DFT results

Within r²SCAN+rVV10, NH₄SbCl₆ (C2/c, monoclinic) is found to have an average volume per atom of 18.1 Å³ per atom. In the lab, it shows a volume of 18.47 Å³/atom (diffraction).
Within r²SCAN+rVV10, cubic CaAuBi is found to have a bare plasma frequency ωpl of 1.74 eV, an RMS Fermi velocity of 5.76 ×10⁵ m/s and a resistivity–mean free path product (ρλ) of 95.9 ×10⁻¹⁶ Ω m².
NbMnSi (Pnma) was studied in r²SCAN, where its mean Nb Bader volume equals 14.3 Å^3, its mean Mn Bader volume equals 12.0 Å^3 and its mean Si Bader volume equals 16.1 Å^3.
Within r²SCAN, W₂MnB₂ (Immm, orthorhombic) is found to have a reflectivity for light of wavelength 450 nm of 50 %, a reflectivity for light of wavelength 550 nm of 55 %, a reflectivity for light of wavelength 633 nm of 58 % and a reflectivity for light of wavelength 650 nm of 58 %.
C₆H₁₀NNaO₉S (P-1, triclinic) was studied in r²SCAN+rVV10 shifted to the HSE06 gap, where its refractive index at 589 nm in a direction 40° from the b axis equals 1.52, its refractive index n at 49° from [100] (λ = 589 nm) equals 1.90 and its refractive index n for 589 nm light polarised at 38° to the c axis equals 1.94.
Cs₂PtNpO₆ (I4/mmm, tetragonal) was studied in r²SCAN, where its average volume per atom equals 18.8 Å³ per atom.
ScZrFeNi (P4mm, tetragonal) was studied in r²SCAN, where its average volume per atom equals 16.0 Å³ per atom.
Within r²SCAN, Ba₄CuAg₃ (Pmm2, orthorhombic) is found to have a color coordinate L* of 77, a CIELAB a* of 0.00, a b* of 10 and a chroma C* of 10.
Within r²SCAN, Li3PaPu2S6 (C2/m) is found to have a partial DOS of Pa 6d states at EF per eV and Pa atom of 0.24, a partial DOS of Pa 5f states at EF per eV and Pa atom of 0.75, a partial DOS of Pu 6d states at EF per eV and Pu atom of 0.17, a partial DOS of Pu 5f states at EF per eV and Pu atom of 2.26 and a partial DOS of S 3p states at EF per eV and S atom of 0.025.
BeSiO₃ (Ibam, orthorhombic) was studied in r²SCAN shifted to the HSE06 gap, where its refractive index n along [100] at λ = 589 nm equals 1.58, its nb(589 nm) equals 1.57 and its refractive index along the c axis at 589 nm equals 1.57.
Ti₄CoPd₃ (P4/mmm, tetragonal) was studied in r²SCAN, where its magnetic polarization J equals 0.079 T and its DOS spin polarization at EF equals 22 %.
Co₂ZnGa₂ (P4/mbm, tetragonal) was studied in r²SCAN, where its mean Co Bader volume equals 12.6 Å^3, its mean Zn Bader volume equals 13.2 Å^3 and its mean Ga Bader volume equals 13.1 Å^3.
TiNb₃Ga₂ (Cmmm, orthorhombic) was studied in r²SCAN, where its computed energy gap equals 0.00 eV.
Within r²SCAN, Zr₅Ru₄In (P4/mmm, tetragonal) is found to have a per-atom electron population of the occupied In(5p) states of 2.3 and a normalized first moment of the occupied In 5p projected density of states about EF of -2.89 eV.
ZrS₂ (Fd-3m, cubic) was studied in r²SCAN, where its hydrostatic pressure coefficient of the energy gap equals -57.4 meV/GPa, its computed band gap volume deformation potential equals 2.51 eV, its computed rate of change of the minimum vertical gap with the natural logarithm of volume equals 2.51 eV and its bulk modulus of elasticity equals 43.8 GPa. Measurements on ZrS2 (P-3m1) find a bulk modulus of 32.7 GPa (powder, synchrotron XRD without pressure medium).
BaSr₂(AsO₄)₂ (R-3m, rhombohedral) was studied in r²SCAN, where its mean Ba Bader volume equals 22.5 Å^3, its mean Sr Bader volume equals 16.5 Å^3, its mean As Bader volume equals 7.5 Å^3 and its mean O Bader volume equals 14.6 Å^3.